When Li2TlBiCl6 (space group Fm-3m, #225) is calculated with SCAN, the theoretical minimum direct band gap is 1.926 eV.
When rutile GeO2 ((001) plane strained biaxially by -0.5%) is calculated with HSE06@PBE, the theoretical minimum direct band gap is 3.476 eV. In experiments on unstrained GeO2 (rutile, P42/mnm), the band gap is 4.68 eV.
When La3NbO7 (space group Cmcm, #63) (-4.5% [100] uniaxial strain) is calculated with vdW-DF, the theoretical minimum direct band gap is 2.901 eV.
We ran GW (G0W0@PBE) on InBr (space group Cmcm, #63) (-2% [100] uniaxial strain) and found that its theoretical minimum direct band gap is 2.099 eV. As measured, unstrained InBr (Cmcm) has a smallest direct gap of 2.33 eV (2 K, polarised reflection).
When TaNbO5 (space group Pm, #6) is calculated with GW (G0W0@PBE), the theoretical minimum direct band gap is 3.619 eV.
When HfZrS3Se (space group P3m1) (+3.6% biaxial strain in the (0001) plane) is calculated with PBE+D3(BJ), the theoretical minimum direct band gap is 1.209 eV.
We ran HSE06 on YLuO3 (space group P3m1) and found that its theoretical minimum direct band gap is 5.790 eV.
When Ga3Al3Sb3Bi2As (space group Cm) is calculated with LDA, the theoretical minimum direct band gap is 0.335 eV.
We ran LDA on Ga2SeS (space group P-6m2, #187) and found that its theoretical minimum direct band gap is 1.003 eV.
We ran GW (G0W0@LDA) on CdZn2Se3 (space group P3m1) and found that its theoretical minimum direct band gap is 1.544 eV.
We ran PBE on InAl2Sb3 (space group I-4m2, #119) and found that its theoretical minimum direct band gap is 0.824 eV.
When Ga3AsP2O12 (space group C2, #5) ((100) plane strained biaxially by +1.6%) is calculated with HSE06@PBE, the theoretical minimum direct band gap is 6.024 eV.
We ran GW (G0W0@LDA) on BiTeCl (space group P63mc, #186) ((0001) plane strained biaxially by +0.8%) and found that its theoretical minimum direct band gap is 1.682 eV. When BiTeCl (P63mc) is measured, the band gap is 0.77 eV (an absorption edge that doping may raise slightly, at 5 K, by infrared transmission, on thin flakes).
We ran PBEsol on cubic HfO2 and found that its theoretical minimum direct band gap is 3.784 eV. Experiment gives HfO2 (monoclinic, P21/c) a smallest direct gap of 5.61 eV (powder, 300 K, diffuse reflectance).
We ran PBE0@PBE on Sn2S3Se (space group P3m1, #156) (+3% biaxial strain in (11-20), no Poisson relaxation) and found that its theoretical minimum direct band gap is 2.414 eV.
When BaSnCO (space group P3m1) (at 1 GPa) is calculated with LDA (remark: doubtful: the gap is so narrow that the bands may be crossed or inverted), the theoretical minimum direct band gap is 0.609 eV.
When anatase TiO2 (space group I41/amd, #141) (under an applied pressure of 8 GPa) is calculated with GW (G0W0@PBE), the theoretical minimum direct band gap is 3.942 eV. Experiment gives TiO2 (anatase, I41/amd) at ambient pressure a smallest direct gap of 3.98 eV (experiment quoted from earlier work).
We ran HSE06 on BaTiO3 (space group Pm-3m, #221) (fixed SrTiO3 cell) and found that its theoretical minimum direct band gap is 3.307 eV. Experiment gives unstrained BaTiO3 (Pm-3m) a band gap of 3.41 eV (thermal gap from high-temperature equilibrium conductivity (above 600 C), conductivity minimum vs PO2).
When InGaO3 (space group P63/mmc) is calculated with HSE06+D3(BJ), the theoretical minimum direct band gap is 3.127 eV. In experiments on InGaO3 (β-Ga2O3 type, C2/m), the band gap is 3.3 eV (approximate).
When NaSbSSe (space group R3m) is calculated with PBE, the theoretical minimum direct band gap is 1.137 eV.
We ran HSE03 on an isolated sheet of ZrSSe (fixed SnSSe cell) and found that its theoretical minimum direct band gap is 1.444 eV.
When cubic perovskite CsCdF3 ((001) plane strained biaxially by -0.8%) is calculated with LDA, the theoretical minimum direct band gap is 4.569 eV.
We ran PBE0@PBE on LuGaO3 (space group P63/mmc, #194) (-1.2% [1-100] uniaxial strain) and found that its theoretical minimum direct band gap is 5.595 eV.
We ran HSE06@PBE on Al6P5As (space group P3m1) (+2% biaxial strain in the (0001) plane, other dimensions held) and found that its theoretical minimum direct band gap is 2.930 eV.